First-principles data

SevenNet-0 (machine-learned potential) run on PbSiGe2 (space group R3m) (remark: doubtful: it relaxed to a cell whose proportions differ from the given one's by over 8%) finished: volume = 27.7 A^3/atom
rigid-ion Morse (force field) run on SrAl6ZrO12 (space group C2), -3% biaxial strain in the (100) plane finished: volume = 10.9 A^3/atom
PET-MAD-S 1.6+D3(BJ) (machine-learned potential) run on CaF2 (space group P4_2/mnm), +2.4% biaxial strain in the (001) plane finished: volume = 16.2 A^3/atom [measured: unstrained CaF2 (Fm-3m): volume = 13.59 Å³/atom (diffraction)]
DFT (LDA) run on CdSnO2 (space group P4mm) finished: volume = 16.0 A^3/atom